BeGe2S6Sr (P1) was studied in DFT (r2SCAN), where its volume equals 21.9 Å3/atom. Within DFT (r2SCAN), B6Ba2BeO12 (R3m) is found to have a density ρ of 4.07 g cm⁻³, a formation energy with respect to competing phases of 112 meV/atom and a crystal binding energy relative to isolated atoms of 6.52 eV/atom. Within DFT (r2SCAN), CuGe2MnNd (I-4m2) is found to have a volume of 18.3 Å3/atom. LiReO4 (Cmc21) was studied in r²SCAN+U, where its net magnetization equals 0.00 μB/atom. Within hybrid DFT (HSE06), As2Ba (Pc) is found to have a calculated band gap of 0.82 eV. doubly ordered perovskite NaNiO6WY was studied in r²SCAN+U, where its E_form equals -2.53 eV/atom. F6PbZn (R-3) was studied in DFT (r2SCAN), where its volume equals 13.8 Å3/atom. When it is measured, the volume is 13.86 Å³/atom (diffraction). TlMnF6 (P-1) was studied in r²SCAN+U, where its density ρ equals 5.56 g cm⁻³ and its formation energy with respect to competing phases equals 24 meV/atom. KLiMoO4 (P63) was studied in DFT (r2SCAN), where its density ρ equals 2.84 g cm⁻³, its formation energy with respect to competing phases equals 13 meV/atom and its crystal binding energy relative to isolated atoms equals 5.06 eV/atom. Within r²SCAN+rVV10, Bi2C40(CO3)3 (P321) is found to have a net magnetization of 0.00 μB/atom. Within DFT-PBE, Pu3Ru2Tl (P4/mmm) is found to have a largest site-resolved magnetic moment of 5.47 Bohr magnetons, a magnetic polarization J of 0.77 T, a magnitude of the spin polarisation of the Fermi-level density of states of 58 % and an energy of the lowest non-ferromagnetic order relative to the ferromagnetic state of -6 meV per magnetic atom. MnNPd3 (Pm-3m) was studied in DFT (r2SCAN), where its calculated band gap equals 0.00 eV. Within r²SCAN0, AlF6Y (R-3) is found to have a volume of 14.5 Å3/atom. Within DFT (r2SCAN), quicklime (P6_3/mmc) is found to have a volume of 13.8 Å3/atom. Measurements on CaO (Fm-3m) find a volume of 13.92 Å³/atom (298 K, diffraction). Within r²SCAN+rVV10, NaInBr2 (Cmcm) is found to have a density ρ of 4.27 g cm⁻³, a formation energy with respect to competing phases of 27 meV/atom and a crystal binding energy relative to isolated atoms of 2.93 eV/atom. Ag2Cd4PdPt (P4mm) was studied in r²SCAN+rVV10, where its E_form equals -0.25 eV/atom. AlCu3Mn2 (P6_3/mmc) was studied in DFT (r2SCAN), where its largest site-resolved magnetic moment equals 4.07 Bohr magnetons, its magnetic polarization J equals 0.00 T, its magnitude of the spin polarisation of the Fermi-level density of states equals 0.0 % and its energy of the lowest non-ferromagnetic order relative to the ferromagnetic state equals -156 meV per magnetic atom. When AlCu3Mn2 (cubic, Fd-3m) is measured, the ordered moment is 4.5 μB (for Mn, 4.2 K). AlCa2O6Ta (R-3) was studied in hybrid DFT (HSE06), where its E_form equals -3.17 eV/atom. Within r²SCAN+rVV10, Ba3MnSe5 (I4/mcm) is found to have an E_form of -1.76 eV/atom. Within DFT (r2SCAN), PaPt2 (I4/mmm) is found to have a net magnetization of 0.00 μB/atom. Within DFT-PBE, LiPd (P-6m2) is found to have a density ρ of 6.67 g cm⁻³, a formation energy with respect to competing phases of -106 meV/atom, a crystal binding energy relative to isolated atoms of 3.10 eV/atom and a density of states at the Fermi level of 0.31 per eV per atom. HfOSe (P2_13) was studied in hybrid DFT (HSE06), where its calculated band gap equals 3.38 eV. GaPtRh2 (I4/mcm) was studied in DFT (r2SCAN), where its E_form equals -0.39 eV/atom. Within DFT (r2SCAN), MnVO3 (Cc) is found to have a largest site-resolved magnetic moment of 3.35 Bohr magnetons, a magnetic polarization J of 0.00 T and an energy of the lowest non-ferromagnetic order relative to the ferromagnetic state of -8 meV per magnetic atom.